Calculated properties

GaAl4As5 (space group I-4) was studied in DFT-r2SCAN, where its average volume per atom equals 22.9 Å^3/atom.
Within DFT-HSE06, BaPtS₆ (space group P1̄, #2) (remark: doubtful) is found to have a harmonic mean of the directional hole effective masses of 1.149 m0.
Within DFT-r2SCAN, CaYPt₂ (space group P4/mmm, #123) (+0.75% strain applied along the [001] axis) is found to have an average DOS within approximately ±0.2 eV of the Fermi level of 0.418 states/eV per atom, an energy relative to the unstrained structure of 0.386 meV atom⁻¹ and a uniaxial stress (tension positive) of 0.677 GPa.
Within SevenNet-0+D3(BJ) (machine-learned potential), AcScSeO₆ (space group P312, #149) is found to have an elastic constant C44 of 49.03 GPa, a Poisson's ratio (Hill) of 0.315, a polycrystalline longitudinal sound velocity of 5.274 km/s, an aggregate shear-wave velocity V_S of 2.743 km/s and a Debye temperature Θ_D from the average sound velocity of 379.4 K.
Within DFT-PBEsol, CsScMnCl₆ (space group P312, #149) is found to have an average volume per atom of 31.2 Å^3/atom.
Within vdW-DF-C09, Na₂NiZnO₄ (space group P2/m, #10) (-1.2% strain applied along the [100] axis) is found to have an average DOS within approximately ±0.2 eV of the Fermi level of 0.337 states/eV per atom.
AgCuZnSnSe4 (space group I-4) was studied in DFT-HSE06, where its calculated VBM–CBM gap equals 0.78 eV. Experiment gives AgCuZnSnSe4 (alloy, I-4) a band gap of 1.12 eV (film).
Sc₄IrAu (space group P4/mmm, #123) was studied in WC, where its calculated VBM–CBM gap equals 0.00 eV.